compound & space group & system & theory & result & experiment \\
\hline
Zr3S4Se2 & P-3m1 & - & PBE+D3(BJ) & density 4.566 g/cm³; mean distance to the nearest neighbour 2.599 Å; lattice constant a 3.665 Å; lattice constant c 17.50 Å; mean distance from the Zr site to its 6 nearest neighbours 2.600 Å & - \\
skutterudite Fe$_4$BaSb$_{12}$ & - & - & DFT (PBEsol) & density 8.015 g/cm³; mean distance to the nearest neighbour 2.586 Å; lattice constant a 9.105 Å; mean distance from the Ba site to its 12 nearest neighbours 3.418 Å & a = 9.199 Å (powder X-ray diffraction) \\
ZrCoSc$_2$O$_6$ & Fm$\bar{3}$m & - & DFT (PBE) & density 4.871 g/cm³; mean distance to the nearest neighbour 2.032 Å; lattice constant a 7.710 Å; mean distance from the Sc site to its 12 nearest neighbours 2.727 Å & - \\
BiNbSe4 & P-6m2 & - & PBE+D3(BJ) & density 7.117 g/cm³; mean distance to the nearest neighbour 2.755 Å; lattice constant a 3.567 Å; lattice constant c 13.08 Å; mean distance from the Nb site to its 6 nearest neighbours 2.628 Å & - \\
Zr$_2$GeSiO$_8$ & Pmmm & - & DFT (PBEsol) & density 5.221 g/cm³; mean distance to the nearest neighbour 1.924 Å; lattice constant a 3.024 Å; lattice constant b 6.512 Å; lattice constant c 6.640 Å; mean distance from the Zr site to its 6 nearest neighbours 2.045 Å & - \\
Fe$_2$LaCeGe$_2$ & P4mm & - & DFT (PBEsol) & density 7.770 g/cm³; mean distance to the nearest neighbour 2.567 Å; lattice constant a 4.110 Å; lattice constant c 6.782 Å; mean distance from the Ge site to its 4 nearest neighbours 2.403 Å & - \\
Al$_2$GaBP$_4$ & P3m1 & - & DFT (PBEsol) & density 2.961 g/cm³; mean distance to the nearest neighbour 2.213 Å; lattice constant a 3.682 Å; lattice constant c 12.34 Å; mean distance from the P site to its first shell of neighbours 2.271 Å & - \\
WNbC & P4/nmm & - & DFT (r2SCAN) & density 12.18 g/cm³; mean distance to the nearest neighbour 2.099 Å; lattice constant a 3.214 Å; lattice constant c 7.623 Å; mean distance from the W site to its first shell of neighbours 2.076 Å & - \\
Nb2TaCs3O9 & P4mm, No. 99 & - & DFT (PBEsol) & density 5.694 g/cm³; mean distance to the nearest neighbour 2.107 Å; lattice constant a 3.821 Å; lattice constant c 18.17 Å; mean distance from the Cs site to its 12 nearest neighbours 3.309 Å & - \\
Cr2CoPb & Fm-3m & - & DFT (PBE) & density 9.511 g/cm³; mean distance to the nearest neighbour 2.758 Å; lattice constant a 6.370 Å; mean distance from the Pb site to its 8 nearest neighbours 2.758 Å & - \\
TlInS$_2$-III & - & - & DFT (r2SCAN) & density 6.583 g/cm³; mean distance to the nearest neighbour 2.792 Å; lattice constant a 3.863 Å; lattice constant c 14.96 Å; mean distance from the In site to its 6 nearest neighbours 2.655 Å & a = 3.83, c = 14.88 Å (X-ray diffraction) \\
PbCsBrI$_2$ perovskite & P4/mmm & - & DFT (r2SCAN) & density 4.668 g/cm³; mean distance to the nearest neighbour 3.325 Å; lattice constant a 6.367 Å; lattice constant c 5.912 Å; mean distance from the Pb site to its 6 nearest neighbours 3.108 Å & - \\
Ga$_2$BiLaO$_6$ & R32 & - & DFT (PBE) & density 7.993 g/cm³; mean distance to the nearest neighbour 2.081 Å; lattice constant a 5.593 Å; lattice constant c 13.42 Å; mean distance from the Ga site to its 6 nearest neighbours 2.007 Å & - \\
Al$_3$GaN$_4$ & P$\bar{4}$3m & under biaxial strain of +1% in the (001) plane & DFT (PBE) & density 3.893 g/cm³; mean distance to the nearest neighbour 1.920 Å; shortest distance from N to its first shell of neighbours 1.912 Å; longest distance from N to its first shell of neighbours 1.974 Å; strain normal to the (001) plane -1.067 % & - \\
GaAl$_2$N$_3$ & P3m1 & - & DFT (PBEsol) & density 4.261 g/cm³; mean distance to the nearest neighbour 1.906 Å; lattice constant a 3.136 Å; lattice constant c 15.17 Å; mean distance from the Al site to its 4 nearest neighbours 1.902 Å & - \\
Sc4AlN5 & C2/m & - & DFT (PBE) & density 4.207 g/cm³; mean distance to the nearest neighbour 2.187 Å; lattice constant a 10.39 Å; lattice constant b 3.136 Å; lattice constant c 7.682 Å; β of the conventional cell 119.2 ° & - \\
ReWS$_6$ & P4/m & - & DFT (PBEsol) & density 5.759 g/cm³; mean distance to the nearest neighbour 2.215 Å; lattice constant a 5.956 Å; lattice constant c 4.571 Å; mean distance from the W site to its 6 nearest neighbours 2.325 Å & - \\
cubic GeTe & Fm-3m & - & DFT (r2SCAN) & density 6.241 g/cm³; mean distance to the nearest neighbour 2.987 Å; lattice constant a 5.973 Å; mean distance from the Te site to its 6 nearest neighbours 2.987 Å & density = 6.16 g/cm³ (cubic, 298 K), a = 5.996 Å (rock salt) \\
Se & Pm-3m & - & PBE+D3(BJ) & density 6.047 g/cm³; mean distance to the nearest neighbour 2.789 Å; lattice constant a 2.789 Å; shortest distance from Se to another atom 2.789 Å & Se (phase not stated): density = 4.81 g/cm³ (printed as specific gravity) \\
NbMoSe$_4$ & Cmmm & - & DFT (PBE) & density 6.170 g/cm³; mean distance to the nearest neighbour 2.536 Å; lattice constant a 8.898 Å; lattice constant b 8.949 Å; lattice constant c 3.412 Å; mean distance from the Nb site to its 6 nearest neighbours 2.576 Å & - \\
indium & Pm$\bar{3}$m & - & DFT (r2SCAN) & density 6.736 g/cm³; mean distance to the nearest neighbour 3.047 Å; lattice constant a 3.047 Å; mean distance from the In site to its 6 nearest neighbours 3.047 Å & In (distorted fcc, I4/mmm): density = 7.3 g/cm³ \\
AuK$_2$F$_4$ & C2/m & - & DFT (PBE) & density 4.504 g/cm³; lattice constant a 12.47 Å; lattice constant b 3.641 Å; β of the conventional cell 120.4 ° & - \\
Al$_2$GaInO$_6$ & R32 & ordering with R32 symmetry, 0% of pairs unlike & DFT (PBEsol) & density 5.639 g/cm³; mean distance to the nearest neighbour 1.923 Å; lattice constant a 5.035 Å; lattice constant c 26.92 Å & - \\
L12 In$_3$Sc & - & - & DFT (PBEsol) & density 7.323 g/cm³; mean distance to the nearest neighbour 3.149 Å; lattice constant a 4.453 Å; mean distance from the Sc site to its 12 nearest neighbours 3.149 Å & a = 4.477 Å (Cu3Au type) \\